rock-salt ScP in Fm-3m / r²SCAN+SOC / atomic volume 18.8 Å3/atom; vs observed: volume 18.74 Å³/atom (diffraction)
orthorhombic GeSc$_{2}$SeTe$_{3}$ in Imm2 / GGA-PBEsol (remark: doubtful: the gap is so narrow that the bands may be crossed or inverted) / calculated smallest direct gap 0.100 eV